Q: What does DFT (r2SCAN) give for Ag2 Ge1 Mg1 Se2 Te2 (C2) (constrained to the Ag2CdGeSe2Te2 lattice)?
A: The softest optical mode frequency at q = 0 (negative if unstable) is 35.51 1/cm.

Q: What does DFT-PBEsol give for CsCl-type ScRu?
A: The maximum phonon frequency at Γ (simulation cell) is 265.6 1/cm, the isotropic Poisson ratio (VRH) is 0.335, the longitudinal sound velocity vl (polycrystalline) is 5.541 km/s, the transverse sound velocity vt of the polycrystalline aggregate is 2.760 km/s and the Debye temperature from elastic wave velocities is 366.6 K.

Task: estimate the MS-PBEl result for Al1 La1 Ni1 (C2/m).
Answer: DOS near EF (about ±0.2 eV) 0.485 states/eV per atom

Q: What does DFT-PBEsol give for ScBiO4 (Cmmm)?
A: The average volume per atom is 12.9 Å³ per atom.

Q: What does hybrid DFT (HSE06) give for Nb2 Ru1 Ti2 (R-3m)?
A: The average volume per atom is 16.3 Å³ per atom.

Task: estimate the r²SCAN+rVV10 result for SnPtS4 (Imma).
Answer: average volume per atom 21.8 Å³ per atom

Q: What does DFT (LDA) give for Ag2 Ba1 S2 (P-3m1)?
A: The average volume per atom is 22.2 Å³ per atom.
In the lab, it shows a volume of 23.97 Å³/atom (diffraction).

Q: What does PET-MAD-S 1.6 (machine-learned potential) give for Ra3 Se4 Sr1 (Cmmm)?
A: The average volume per atom is 37.8 Å³ per atom.

Task: estimate the PET-OMAD-S (machine-learned potential) result for Ga1 La1 Pd2 (R-3m).
Answer: softest optical mode frequency at q = 0 (negative if unstable) 57.45 1/cm

Task: estimate the PBE0@PBE result for ordered Cd0.5Hg0.25Zn0.25Se (P-4m2).
Answer: calculated band gap 1.75 eV

Q: What does DFT (r2SCAN) give for AgPt (P4/nmm)?
A: The calculated band gap is 0.00 eV.

Task: estimate the revTPSS result for B2 Co2 Ta1 (I4/mmm) ((110) plane strained biaxially by -1.5%).
Answer: DOS near EF (about ±0.2 eV) 0.510 states/eV per atom

Task: estimate the RS-DDH result for K2NiF4-type Ca2SiO4 (I4/mmm).
Answer: calculated band gap 6.98 eV

Q: What does BLYP give for Cu4 Hf1 Te4 (I-42m) (remark: doubtful: it includes the strain energy of another functional's geometry)?
A: The ΔEf is -0.33 eV atom⁻¹.

Q: What does hybrid DFT (HSE06) give for Na2ClBr (R-3m)?
A: The average volume per atom is 24.7 Å³ per atom.

Task: estimate the WC result for Al1 C2 Cs1 O6 (R-3) (remark: doubtful: it includes the strain energy of another functional's geometry).
Answer: ΔEf -1.98 eV atom⁻¹